At the r2SCAN-L level, Mg3Pt2Au [P4/mmm] (-1.5% (110) biaxial strain) shows a computed band gap Eg of 0.00 eV. At the GGA-PBEsol level, Li3Tl [Fm-3m] (at 3 GPa) shows a cell volume per atom of 16.2 Å³ per atom. In the lab, Li3Tl (Fm-3m) at ambient pressure shows a volume of 18.55 Å³/atom (diffraction). At the r²SCAN level, NbGe2 (niobium digermanide) [Fddd] shows a room-temperature resistivity of 43.6 micro-ohm cm. Experiment gives NbGe2 (CrSi2 type, P6222) a resistivity of 67 μΩ cm (298 K). At the HSE06 level, ordered In0.25Al0.75As [Pmm2] (remark: without LO-TO splitting) shows a highest Γ-point phonon frequency of 379 cm⁻¹. At the LDA level, Tl3Ga3SeS2Te3 [P1] (remark: doubtful: the gap is so narrow that the bands may be inverted) shows a hole eff. mass (directional harmonic avg.) of 0.215 mₑ. At the HSE06 level, Ca2InO3F [P4/nmm] shows an E_form of -2.55 eV/atom. At the HISS level, TiWP2 [P-3m1] (remark: without LO-TO splitting) shows a highest Γ-point phonon frequency of 441 cm⁻¹. At the r²SCAN level, half-Heusler TaPtGa (under uniaxial strain of +2% in the [110] direction) shows a strain-induced change in total energy of 4.887 meV atom⁻¹ and a uniaxial normal stress (compression negative) of 4.414 GPa.